Simulation summary

Within PET-OMat-S+D3(BJ) (machine-learned potential), CsKBr2 (Fm-3m) (remark: without LO-TO splitting) is found to have a maximum zone-center phonon frequency (no LO-TO splitting) of 82 cm-1. Within PBEsol, ordered Si0.5Ge0.1Sn0.4 (I-4m2) (at 4 GPa) (remark: without LO-TO splitting) is found to have a maximum zone-center phonon frequency (no LO-TO splitting) of 379 cm-1. Mg3Hf2TiIr3Ga3 (Imm2) (+2.4% biaxial strain in the (001) plane) was studied in r2SCAN (remark: without LO-TO splitting), where its maximum zone-center phonon frequency (no LO-TO splitting) equals 354 cm-1. MgPdZn (Amm2) was studied in PET-MAD-S 1.6 (machine-learned potential) (remark: without LO-TO splitting), where its maximum zone-center phonon frequency (no LO-TO splitting) equals 307 cm-1. Within HISS, SrZnTeO5 (C2/c) (remark: without LO-TO splitting) is found to have a maximum zone-center phonon frequency (no LO-TO splitting) of 868 cm-1. Within PBEsol, Pd4S (P-421c) (remark: without LO-TO splitting) is found to have a maximum zone-center phonon frequency (no LO-TO splitting) of 326 cm-1. Cs2PdBr3Cl (Amm2) was studied in HSE06 (remark: without LO-TO splitting), where its maximum zone-center phonon frequency (no LO-TO splitting) equals 296 cm-1. Within PET-OMat-S (machine-learned potential), MnFe2Ni (I4/mmm) (-1% biaxial strain in the (001) plane) (remark: without LO-TO splitting) is found to have a maximum zone-center phonon frequency (no LO-TO splitting) of 269 cm-1. Within r2SCAN, CsKPdCl4 (Pmmm) (+3% biaxial strain in the (001) plane) (remark: without LO-TO splitting) is found to have a maximum zone-center phonon frequency (no LO-TO splitting) of 316 cm-1. β-PbO2 (P42/mnm) (-2.4% biaxial strain in the (100) plane) was studied in PBEsol (remark: without LO-TO splitting), where its maximum zone-center phonon frequency (no LO-TO splitting) equals 617 cm-1. As measured, unstrained PbO2 (P42/mnm) has a highest zone-centre phonon of 653 cm⁻¹ (Raman). Within HSE06, CaYCuS3 (C2/m) (remark: without LO-TO splitting) is found to have a maximum zone-center phonon frequency (no LO-TO splitting) of 309 cm-1. Within PBEsol, palmierite-type Ba3V2O8 (at 4 GPa) (remark: without LO-TO splitting) is found to have a maximum zone-center phonon frequency (no LO-TO splitting) of 876 cm-1. Within SevenNet-0 (machine-learned potential), Cd5BeS4Se2 (Pmm2) (remark: without LO-TO splitting) is found to have a maximum zone-center phonon frequency (no LO-TO splitting) of 512 cm-1. CsRbAgSb (P21/m) was studied in SevenNet-0+D3(BJ) (machine-learned potential) (remark: doubtful: it relaxed to a cell whose proportions differ from the given one's by over 8%; without LO-TO splitting), where its maximum zone-center phonon frequency (no LO-TO splitting) equals 186 cm-1. Within r2SCAN, Cd2HgS2Te (Imm2) (remark: without LO-TO splitting) is found to have a maximum zone-center phonon frequency (no LO-TO splitting) of 271 cm-1. CsRbWF6 (P3m1) was studied in HSE06 (remark: without LO-TO splitting), where its maximum zone-center phonon frequency (no LO-TO splitting) equals 607 cm-1. In6GaAs3Sb4 (Cm) was studied in r2SCAN (remark: without LO-TO splitting), where its maximum zone-center phonon frequency (no LO-TO splitting) equals 228 cm-1. Within HSE06, Mn2FeGa (F-43m) (remark: doubtful; without LO-TO splitting) is found to have a maximum zone-center phonon frequency (no LO-TO splitting) of 215 cm-1. Within PBEsol, Sc4TiVPd6 (C2/m) (remark: without LO-TO splitting) is found to have a maximum zone-center phonon frequency (no LO-TO splitting) of 251 cm-1. Pb2NiF6 (P-3) was studied in r2SCAN+rVV10 (remark: without LO-TO splitting), where its maximum zone-center phonon frequency (no LO-TO splitting) equals 436 cm-1. Within PBEsol, Cs4Sn3PbSb4 (P3m1) (-2.4% biaxial strain in the (10-10) plane, other dimensions held) (remark: without LO-TO splitting) is found to have a maximum zone-center phonon frequency (no LO-TO splitting) of 164 cm-1. Sr4Bi2O (I4mm) was studied in r2SCAN (remark: without LO-TO splitting), where its maximum zone-center phonon frequency (no LO-TO splitting) equals 275 cm-1. Within r2SCAN, Y6Al2O (Fm-3m) (remark: without LO-TO splitting) is found to have a maximum zone-center phonon frequency (no LO-TO splitting) of 362 cm-1. Within LDA, CuGaSn (F-43m) (remark: without LO-TO splitting) is found to have a maximum zone-center phonon frequency (no LO-TO splitting) of 174 cm-1. Within r2SCAN, BeCd2S2Se (I-4m2) (remark: without LO-TO splitting) is found to have a maximum zone-center phonon frequency (no LO-TO splitting) of 504 cm-1. Within PBEsol, CsLiO (P4/nmm) (remark: without LO-TO splitting) is found to have a maximum zone-center phonon frequency (no LO-TO splitting) of 551 cm-1. Within PET-OMat-S (machine-learned potential), IrPtSn4 (P4/mmm) (+0.8% biaxial strain in the (001) plane) (remark: without LO-TO splitting) is found to have a maximum zone-center phonon frequency (no LO-TO splitting) of 164 cm-1. Within HSE06, ordered Cd0.25Zn0.75O (P-4m2) (-0.5% uniaxial strain along [001]) (remark: without LO-TO splitting) is found to have a maximum zone-center phonon frequency (no LO-TO splitting) of 547 cm-1. Ag2CuIn (I4/mmm) (on the lattice of Pd2CuIn) was studied in PET-OMat-S (machine-learned potential) (remark: without LO-TO splitting), where its maximum zone-center phonon frequency (no LO-TO splitting) equals 206 cm-1. Within HSEsol, NbTaSi2C4 (P3m1) (remark: without LO-TO splitting) is found to have a maximum zone-center phonon frequency (no LO-TO splitting) of 741 cm-1. Within PET-OMAD-S (machine-learned potential), Mg2CdO3 (P-3m1) (remark: without LO-TO splitting) is found to have a maximum zone-center phonon frequency (no LO-TO splitting) of 589 cm-1. ordered YSb0.2P0.8 (Immm) (+4.5% shear strain between [010] and [001]) was studied in PBEsol (remark: without LO-TO splitting), where its maximum zone-center phonon frequency (no LO-TO splitting) equals 301 cm-1.